{"formula": "beta-Ge3N4", "sg": "P63/m", "case": "V substituting for Ge, 1 in 12", "xc": "DFT-PBE", "unit-cell edge length a [Å]": 8.183, "c-axis length [Å]": 3.135, "avg. dopant–NN distance (4 neighbors) [Å]": 1.869, "relative change in mean atomic volume [%]": 0.642}
{"formula": "thortveitite-type scandium disilicate", "xc": "DFT-PBEsol", "unit-cell edge length a [Å]": 6.487, "lattice parameter b [Å]": 8.505, "c-axis length [Å]": 4.713, "density [g/cm^3]": 3.378, "average nearest-neighbor distance ⟨dNN⟩ [Å]": 1.721, "conventional unit cell angle β [deg]": 102.6, "lab value": "a = 6.503, b = 8.498, c = 4.682 Å (structure refinement, on the paper's own axes), density = 3.39 g/cm³"}
{"formula": "CoCuAl", "sg": "F-43m", "xc": "DFT-PBEsol", "unit-cell edge length a [Å]": 5.474, "density [g/cm^3]": 6.051, "average nearest-neighbor distance ⟨dNN⟩ [Å]": 2.370, "minimum nearest-neighbour distance [Å]": 2.370}
{"formula": "CdZnTe2", "sg": "R3m", "xc": "DFT-r2SCAN", "unit-cell edge length a [Å]": 4.471, "c-axis length [Å]": 44.14}
{"formula": "MgCd2Zn3O6", "sg": "P3m1", "case": "Cu substituting for Zn (site 2 of 3), 1 in 9", "xc": "DFT-PBE", "unit-cell edge length a [Å]": 3.390, "c-axis length [Å]": 16.64, "avg. dopant–NN distance (4 neighbors) [Å]": 2.027, "relative change in mean atomic volume [%]": -0.123}
{"formula": "Cr3S4", "sg": "C2/m", "xc": "DFT-PBEsol", "remark": "not the ground state", "unit-cell edge length a [Å]": 11.95, "lattice parameter b [Å]": 3.350, "c-axis length [Å]": 5.880, "density [g/cm^3]": 4.550, "average nearest-neighbor distance ⟨dNN⟩ [Å]": 2.327, "conventional unit cell angle β [deg]": 118.2, "lab value": "b = 3.428 Å (powder, X-ray diffraction, on the paper's own axes), density = 4.12 g/cm³ (brezinaite, calculated from X-ray cell)"}
{"formula": "CsRbNiF6", "sg": "F-43m", "case": "strontium on the rubidium site (SrRb), 1 in every 4 substituted", "xc": "DFT-PBEsol", "unit-cell edge length a [Å]": 8.534, "avg. dopant–NN distance (12 neighbors) [Å]": 2.779, "relative change in mean atomic volume [%]": -4.447}
{"formula": "MoVS4", "sg": "P-3m1", "case": "phosphorus on the sulfur site (P_S) (site 3 of 4), 4.17% P-doped", "xc": "PBE+D3(BJ)", "unit-cell edge length a [Å]": 3.150, "c-axis length [Å]": 23.44, "avg. dopant–NN distance (3 neighbors) [Å]": 2.365, "relative change in mean atomic volume [%]": -0.582}
{"formula": "chalcopyrite copper gallium diselenide", "sg": "I-42d", "case": "chlorine on the selenium site (ClSe), 6.25% Cl-doped", "xc": "DFT-PBEsol", "unit-cell edge length a [Å]": 5.583, "c-axis length [Å]": 11.14, "avg. dopant–NN distance (4 neighbors) [Å]": 2.537, "relative change in mean atomic volume [%]": 1.099}
{"formula": "SnSi2O6", "sg": "C2", "case": "phosphorus on the oxygen site (PO) (site 2 of 3), 1 in every 24 substituted", "xc": "DFT-PBEsol", "unit-cell edge length a [Å]": 9.113, "lattice parameter b [Å]": 5.043, "c-axis length [Å]": 5.735, "avg. dopant–NN distance (2 neighbors) [Å]": 2.213, "relative change in mean atomic volume [%]": 3.297}
{"formula": "LaYTa2O8", "sg": "P2", "xc": "DFT-PBE", "unit-cell edge length a [Å]": 5.246, "lattice parameter b [Å]": 5.668, "c-axis length [Å]": 5.426}
{"formula": "Zn2SSe", "sg": "P3m1", "case": "chlorine on the selenium site (ClSe) (site 2 of 2), 1 in every 8 substituted", "xc": "DFT-PBEsol", "unit-cell edge length a [Å]": 3.900, "c-axis length [Å]": 12.78, "avg. dopant–NN distance (4 neighbors) [Å]": 2.548, "relative change in mean atomic volume [%]": 1.108}